Formula  Symmetry  Case  measured  Functional  Result
Cu3PSe2S2  Pmn21  In on P's site  -  r2SCAN, against HSE06's band edges  acceptor CTL w.r.t. VBM 0.14 eV; energy separation between the deepest defect level and the nearest band edge 0.42 eV; defect luminescence band maximum 1.12 eV; classical barrier for nonradiative carrier capture 9.23 eV
GaN  -  -  electron mass 0.2 m_e (wurtzite)  r2SCAN+rVV10  electron density-of-states effective mass 0.19 m_e; hole DOS mass 2.39 m_e; closest approach in energy of the next band to the lowest conduction band in the vicinity of the CBM 2.41 eV; effective electron mass mn* in the direction of lowest mass 0.18 m_e; m*e along the heaviest axis 0.20 m_e; absolute CBM offset between spin channels 0.00 eV
BeLiN  No. 14  (1 0 0) facet, against: water  -  band alignment (HSE06, as a correction to r2SCAN+rVV10)  HER driving force of conduction-band electrons at pH 7 from HSE06 3.85 eV; HSE06 driving force for water oxidation at pH 7 -1.19 eV; lower of the HSE06 driving forces for hydrogen and oxygen evolution at pH 7 -1.19 eV
YB4  P4/mbm  interstitial Si  -  DFT (r2SCAN)  change in the cell's net magnetic moment due to a single silicon interstitial 0.00 μB